Simulation summary

A 2D sheet of GaSbSe2Te (+1.5% biaxial strain in its plane) was studied in DFT-LDA (remark: without LO-TO splitting), where its ω_max(Γ) equals 214 1/cm.
the Ta-Cr compound TaCr2 [P63/mmc] (at 20 GPa) was studied in SevenNet-l3i5 (machine-learned potential) (remark: without LO-TO splitting), where its ω_max(Γ) equals 391 1/cm.
Al3In3PAs5 [Cm] was studied in PET-MAD-S 1.6 (machine-learned potential) (remark: without LO-TO splitting), where its ω_max(Γ) equals 385 1/cm.
Measurements on unstrained BN (hexagonal, AA' stacking, P63/mmc) find a highest zone-centre phonon of 1366 cm⁻¹ (Raman spectroscopy). w-BN [P63mc] (-1.2% biaxial strain in the (0001) plane) was studied in PET-OMAD-S (machine-learned potential) (remark: without LO-TO splitting), where its ω_max(Γ) equals 1144 1/cm.
the vanadium nitride VN [F-43m] was studied in DFT-LDA (remark: without LO-TO splitting), where its ω_max(Γ) equals 572 1/cm.
ordered In0.5Ga0.5AlO3 [R3] was studied in GGA-PBEsol (remark: without LO-TO splitting), where its ω_max(Γ) equals 678 1/cm.
Within PBE+D4, InBAsSb [Pmm2] (remark: without LO-TO splitting) is found to have an ω_max(Γ) of 634 1/cm.
Ge3C [P3m1] was studied in PET-OMAD-S (machine-learned potential) (remark: without LO-TO splitting), where its ω_max(Γ) equals 648 1/cm.
ordered W0.5Mo0.5SSe [P3m1] (-4.5% biaxial strain in the (0001) plane) was studied in PBE+D3(BJ) (remark: without LO-TO splitting), where its ω_max(Γ) equals 453 1/cm.
Measurements on unstrained SrC2 (I4/mmm) find a highest zone-centre phonon of 1850 cm⁻¹ (powder). SrC2-I (+3% uniaxial strain along [001]) was studied in GGA-PBE (remark: without LO-TO splitting), where its ω_max(Γ) equals 1841 1/cm.
the scandium copper gallium oxide ScCu2GaO4 [P-3m1] (+0.8% uniaxial strain along [0001]) was studied in GGA-PBEsol (remark: without LO-TO splitting), where its ω_max(Γ) equals 730 1/cm.
cubic perovskite CaMoO3 [Pm-3m] was studied in PET-OMAD-S (machine-learned potential) (remark: without LO-TO splitting), where its ω_max(Γ) equals 685 1/cm.
Experiment gives unstrained SnS2 (P-3m1) a highest zone-centre phonon of 339 cm⁻¹ (single crystal, room-temperature far-infrared reflectivity). 2H-SnS2 [P-3m1] (+0.8% biaxial strain in the (0001) plane) was studied in PBE+D3(BJ) (remark: without LO-TO splitting), where its ω_max(Γ) equals 329 1/cm.
the tin strontium hafnium oxide SnSrHf2O6 [P4/mmm] was studied in MACE-MPA-0 (machine-learned potential) (remark: without LO-TO splitting), where its ω_max(Γ) equals 768 1/cm.
In the lab, GaAs (P63mc) shows a highest zone-centre phonon of 267 cm⁻¹ (nanostructure, Raman scattering at room temperature). wurtzite GaAs [P63mc] (+0.75% biaxial strain in the (0001) plane) was studied in Tersoff (force field) (remark: without LO-TO splitting), where its ω_max(Γ) equals 346 1/cm.
Al2TeSe [R3m] was studied in MACE-MPA-0+D3(BJ) (machine-learned potential) (remark: without LO-TO splitting), where its ω_max(Γ) equals 403 1/cm.
Within GGA-PBEsol, ScBN2 [P-6m2] (remark: without LO-TO splitting) is found to have an ω_max(Γ) of 850 1/cm.
MnLi [Pm-3m] was studied in MACE-MPA-0 (machine-learned potential) (remark: not the ground state; without LO-TO splitting), where its ω_max(Γ) equals 366 1/cm.
hcp Y [P63/mmc] was studied in MEAM (force field) (remark: without LO-TO splitting), where its ω_max(Γ) equals 139 1/cm.
Within PBE+D3(BJ), InTe [P63/mmc] (remark: without LO-TO splitting) is found to have an ω_max(Γ) of 202 1/cm.
ordered Ta0.5Nb1.5AsBi [Cm] was studied in PET-OMat-S (machine-learned potential) (remark: without LO-TO splitting), where its ω_max(Γ) equals 268 1/cm.
the V-Ni compound V2Ni [Fm-3m] (at 3 GPa) was studied in MEAM (force field) (remark: without LO-TO splitting), where its ω_max(Γ) equals 310 1/cm.
the Ta-W-Co compound TaWCo6 [P4/mmm] was studied in SevenNet-0 (machine-learned potential) (remark: without LO-TO splitting), where its ω_max(Γ) equals 230 1/cm.
In the lab, SnO2 (rutile, P42/mnm) shows a highest zone-centre phonon of 779.2 cm⁻¹ (powder, Raman). Within GGA-PBEsol, fluorite-type SnO2 (remark: without LO-TO splitting) is found to have an ω_max(Γ) of 517 1/cm.